First-principles data

Calculations on a (001)-oriented cristobalite-type germanium dioxide surface in P41212 (t_film = 9.1 Å) with LAK yield an EA of 5.9 eV.
Calculations on the (110) face of orthorhombic tridymite (silica) in C2221 (t_film = 13.2 Å) with PBE+D3 yield an EA of 4.6 eV. Experiment gives SiO2 (amorphous) an electron affinity of 0.9 eV (300 K, approximate).
With HSE06@PBE, we obtain for the (001) face of Ba2HfO4 (barium hafnium oxide) in I4/mmm (t_film = 20.3 Å) an EA of 0.8 eV.
Calculations on a (100)-oriented columbite titanium dioxide surface (t_film = 6.8 Å) with PBEsol yield an EA of 5.3 eV. Experiment gives TiO2 (phase not stated) an electron affinity of 4 eV.
Calculations on the (11-20) surface of MgSnN2 in R3m (3.4 Å film) with PBEsol yield an EA of 4.2 eV.
Calculations on a (11-20)-oriented Lu2PBi surface in R-3m (t_film = 4.0 Å) with PBE yield an EA of 3.7 eV.
With PBE, we obtain for the (010) surface of Li3Al2GaO6 in C2/m (12.8 Å film) an EA of 2.5 eV.
With PBEsol, we obtain for a (010)-oriented Cd3SSeTe surface in Cm (t_film = 8.7 Å) an EA of 4.2 eV.
With rev-vdW-DF2, we obtain for a sheet of AlCrO2Cl2 in Pmm2 (1L) (remark: doubtful) an EA of 4.9 eV.
Calculations on the (010) surface of GeSiO4 in Pmn21 (8.7 Å film) with rev-vdW-DF2 yield an EA of 5.4 eV.
With LDA, we obtain for a sheet of ordered W0.5Mo0.5O3 in Pm (1L) (remark: doubtful) an EA of 7.3 eV.
With PBE+D3, we obtain for the (010) surface of Te2GeO6 in P21/c (13.8 Å film) an EA of 4.0 eV.
With RPBE, we obtain for the (110) face of aluminum antimonide (AlSb) (t_film = 13.1 Å) an EA of 4.2 eV. As measured, it has an electron affinity of 3.6 eV (single crystal, (110) face, 300 K).
With PBE, we obtain for a (10-10)-oriented hexagonal cadmium telluride surface (t_film = 12.1 Å) an EA of 4.1 eV. Measurements on CdTe (zinc blende, F-43m) find an electron affinity of 4.28 eV (300 K).
With rev-vdW-DF2, we obtain for a sheet of InSb3Se3TeS2 (remark: doubtful) an EA of 4.7 eV.
Calculations on a (110)-oriented tetragonal zircon bismuth vanadate surface in I41/amd (t_film = 10.5 Å) with PBE yield an EA of 5.1 eV.
Calculations on the (111) surface of vacancy-ordered double perovskite Rb2PdCl6 in Fm-3m (22.7 Å film) with SCAN yield an EA of 5.5 eV.
Calculations on a sheet of ordered As2Se1.5S1.5 with PBEsol (remark: doubtful) yield an EA of 3.3 eV.
Calculations on the (11-20) face of BeZnSe2 (beryllium zinc selenide) in P3m1 (t_film = 5.8 Å) with HSE06@PBE yield an EA of 3.2 eV.
Calculations on a (110)-oriented alpha-cesium chloride surface in Pm-3m (t_film = 11.5 Å) with PBE+D3(BJ) yield an EA of 1.0 eV.
With PBE, we obtain for the (11-20) surface of Hg2SeTe in P3m1 (9.1 Å film) an EA of 4.5 eV.
Calculations on a sheet of MoSeTe in P3m1 (2L) with HSE06@PBE (remark: doubtful) yield an EA of 4.4 eV.
With PW91, we obtain for a (100)-oriented β-gallium oxide surface (t_film = 6.1 Å) an EA of 5.1 eV. In experiments on it, the electron affinity is 4 eV (single crystal, (100) face, photoemission spectroscopy).
With HSE06, we obtain for the (010) surface of TiPtSi in Pnma (3.8 Å film) an EA of 4.3 eV.
Calculations on the (100) surface of Sr2TiSnO6 in I4/m (5.6 Å film) with PBEsol yield an EA of 2.1 eV.
With r²SCAN, we obtain for a (010)-oriented Cd3S2Se surface in Imm2 (t_film = 6.3 Å) an EA of 4.0 eV.
With PBEsol, we obtain for the (11-20) face of lithium gallium selenide (LiGaSe2) in R3m (t_film = 8.1 Å) an EA of 4.5 eV.
Calculations on a sheet of Sn5ZnO6 (tin zinc oxide) in Pm (1L) with PBE+D3(BJ) (remark: doubtful) yield an EA of 2.5 eV.
With PBE0@PBE, we obtain for the (11-20) face of Al2GaAs3 (aluminum gallium arsenide) in P3m1 (t_film = 8.0 Å) an EA of 3.6 eV.
With PBEsol, we obtain for a (010)-oriented ordered BeCd0.5Zn0.5Te1.5Se0.5 surface in Cm (t_film = 6.2 Å) an EA of 4.0 eV.
Calculations on a (11-20)-oriented ordered Cd0.5Mg0.5S0.5Se0.5 surface in R3m (t_film = 4.2 Å) with HSE06@PBE yield an EA of 3.3 eV.
Calculations on the (11-20) surface of CaZrSb2 in R-3m (4.2 Å film) with PBE yield an EA of 3.7 eV.